With r2SCAN, we obtain for NaTiCl$_5$ (P1) an average volume per atom of 30.7 Å³/atom.
Calculations on Ba$_2$CaF$_6$ (I4/mmm) with r2SCAN0 yield an average volume per atom of 17.4 Å³/atom.
Calculations on Ba$_2$CoRuO$_6$ (P$\bar{3}$m1) with r2SCAN+U yield an average volume per atom of 14.0 Å³/atom.
Calculations on α-NaMnO2 (C2/m) with r2SCAN yield an average volume per atom of 10.7 Å³/atom. When NaMnO2 (C2/m) is measured, the volume is 10.70 Å³/atom (diffraction).
With r2SCAN+U+rVV10, we obtain for K$_2$NiPdCl$_6$ (Fm$\bar{3}$m) an average volume per atom of 23.0 Å³/atom.
With r2SCAN+rVV10, we obtain for rock-salt YN (Fm-3m) an average volume per atom of 14.6 Å³/atom. When YN (Fm-3m) is measured, the volume is 14.65 Å³/atom (diffraction).
With r2SCAN+U, we obtain for KU$_2$O$_6$ (P2$_1$2$_1$2$_1$) an average volume per atom of 16.9 Å³/atom.
Calculations on Tl2CrTiCl6 (C2) with r2SCAN yield an average volume per atom of 25.9 Å³/atom.